r2SCAN+D3(BJ) gives C4H7BrINS2 [Cc, No. 9] (at a pressure of 12 GPa) a volume of 10 Å³/atom. In experiments on C4H7BrINS2 (Cc) at ambient pressure, the volume is 14.56 Å³/atom (293 K, diffraction).

DFT (PBEsol) predicts that Cs2K2Zn4Sb3P [Cm] (+0.8% uniaxial strain along [001]) has a volume of 31 Å³/atom.

r2SCAN meta-GGA gives Ta5Cr2 [R-3m] a volume of 16 Å³/atom.

BEEF-vdW predicts that Ga3AsTe3 [R3m, No. 160] (remark: doubtful: it relaxed to a cell whose proportions differ from the given one's by over 8%) has a volume of 33 Å³/atom.

PET-OMat-S (machine-learned potential) gives Mo3InO9 [P6mm] a volume of 15 Å³/atom.

PET-MAD-S 1.6 (machine-learned potential) predicts that Zn3Hg2SSe4 [R3m, No. 160] has a volume of 25 Å³/atom.

HSE06 hybrid DFT gives SrTa2O6 [P4/mmm] a volume of 14 Å³/atom. Measurements on SrTa2O6 (Pnma) find a volume of 13.12 Å³/atom (diffraction).

r2SCAN meta-GGA gives Al2Ga4PSb5 [P3m1, No. 156] a volume of 27 Å³/atom.

MACE-MPA-0 (machine-learned potential) gives Ni5Mn4 [I4/mmm, No. 139] (remark: not the ground state) a volume of 12 Å³/atom.

WC predicts that CrLiRb2I6 [P-3m1, No. 164] has a volume of 37 Å³/atom.

DFT (PBEsol) predicts that ScIn2BN4 [R3m, No. 160] has a volume of 13 Å³/atom.

DFT (PBEsol) gives Ni8Pt3Fe [P2/m, No. 10] ((100) in-plane biaxial strain of +1.5%) a volume of 12 Å³/atom.

MACE-MPA-0+D3(BJ) (machine-learned potential) gives Na2MnF4 [Fmmm] a volume of 15 Å³/atom.

DFT-LDA predicts that AlKSe2 [I-42d, No. 122] (at a pressure of 8 GPa) has a volume of 22 Å³/atom.

SCAN+rVV10 predicts that Na2CsP [Pmmn, No. 59] has a volume of 31 Å³/atom.

rVV10 gives C10H6Br2N2O4 [P-1, No. 2] a volume of 12 Å³/atom.

MS-PBEl gives AlB2N2P [Imm2, No. 44] a volume of 9 Å³/atom.

PET-OMAD-S (machine-learned potential) predicts that Mg2HgS2Te [P3m1, No. 156] (under uniaxial strain of +1% in the [0001] direction) has a volume of 27 Å³/atom.

r2SCAN meta-GGA gives FeKO6Br [P312, No. 149] (at a pressure of 5 GPa) a volume of 13 Å³/atom.

r2SCAN meta-GGA gives Al2AgS3I [Cm, No. 8] a volume of 25 Å³/atom.

r2SCAN meta-GGA gives InSc2YP [P4/mmm, No. 123] a volume of 25 Å³/atom.

PET-OMat-S (machine-learned potential) gives Ti7Fe4Co2 [C2/m] (at 6 GPa) a volume of 13 Å³/atom.

r2SCAN meta-GGA gives WCrF6 [R-3, No. 148] (remark: doubtful) a volume of 13 Å³/atom.

DFT (PBEsol) gives PdRh6Mg [C2/m, No. 12] a volume of 14 Å³/atom.

SevenNet-0+D3(BJ) (machine-learned potential) gives C10H7F2N3O [P-1, No. 2] (at a pressure of 1.5 GPa) a volume of 9 Å³/atom. In experiments on C10H7F2N3O (P-1) at ambient pressure, the volume is 10.66 Å³/atom (294 K, diffraction).

DFT (PBEsol) predicts that Al8Pb [I4/mmm] has a volume of 18 Å³/atom.

r2SCAN meta-GGA predicts that Ga2CuPtSr [P4/nmm, No. 129] has a volume of 19 Å³/atom.

DFT-LDA predicts that SbBSe [R-3m, No. 166] has a volume of 18 Å³/atom.

MEAM (force field) gives body-centered cubic Al (at a pressure of 10 GPa) a volume of 15 Å³/atom. Experimentally, Al (Fm-3m) at ambient pressure has a volume of 16.41 Å³/atom (diffraction).

r2SCAN meta-GGA gives Bi2CdSrRb2 [P-4m2, No. 115] a volume of 41 Å³/atom.

r2SCAN meta-GGA gives VAu4 [C2/m] (+2% biaxial strain in the (100) plane) a volume of 17 Å³/atom.

MACE-MPA-0 (machine-learned potential) gives Zn5Hg3S6Te2 [P3m1, No. 156] (under uniaxial strain of -1% in the [0001] direction) a volume of 25 Å³/atom.